[r2SCAN] W3HfO8 (space group P2/m, #10): volume = 11.5 Å³/atom
[PBE] GaAlNAs (space group Pmm2, #25), using the GaAlNP cell parameters: density of states within about 0.2 eV of the Fermi level = 0.138 states/eV per atom
[MACE-MPA-0 (machine-learned potential)] 4H-GeC, -2% isotropic strain within the (0001) plane: volume = 12.0 Å³/atom
[PBEsol] Rh2NiCu (space group Cm, #8): volume = 12.3 Å³/atom
[PBE] CdZn2S3 (space group P3m1), -3% uniaxial strain along [11-20]: volume = 21.7 Å³/atom
[r2SCAN] TiSiC2 (space group P63mc, #186) (remark: doubtful: it includes the strain energy of another functional's geometry): energy of formation = -0.20 eV/atom
[LDA] SnPtS2Se2 (space group P2/m): volume = 20.8 Å³/atom
[r2SCAN] GaBAsP (space group R3m, #160): theoretical smallest direct gap = 1.476 eV
[LDA] InScO3 (space group P63/mmc, #194): theoretical band gap = 2.41 eV
[TPSS] InMnO3 (space group P63/mmc, #194), -0.8% isotropic strain within the (0001) plane (remark: not the ground state): density of states within about 0.2 eV of the Fermi level = 0.169 states/eV per atom, spin polarisation near the Fermi level = 6.00 %, largest spin moment on one atom = 3.466 μB; vs experimental value: unstrained InMnO3 (hexagonal manganite, P63cm): ordered moment = 3.25 μB (for Mn, 1.5 K, neutron powder diffraction)
[PET-OMat-S+D3(BJ) (machine-learned potential)] ordered AlSe0.75S0.25 (space group P3m1, #156): volume = 23.8 Å³/atom
[PBEsol] LaPt2GeSi (space group Pmm2, #25), +3% isotropic strain within the (100) plane: lattice constant a = 4.197 Å, lattice constant b = 4.453 Å, lattice constant c = 10.21 Å, density = 10.96 g/cm³, mean distance to the nearest neighbour = 2.637 Å, shortest distance from Si to its first shell of neighbours = 2.455 Å